r²SCAN+rVV10 predicts that beryllium arsenide (P63/mmc) has an average volume per atom of 15.2 A^3/atom.

DFT-r2SCAN predicts that RbPdAuCl4 (P-1) has an average volume per atom of 30.5 A^3/atom.

r²SCAN+rVV10 gives CsVH3 (Ama2) an average volume per atom of 18.4 A^3/atom.

DFT-r2SCAN gives chromous sulfide (Cmcm) an average volume per atom of 16.1 A^3/atom. Experimentally, CrS (P63/mmc) has a volume of 14.81 Å³/atom (diffraction).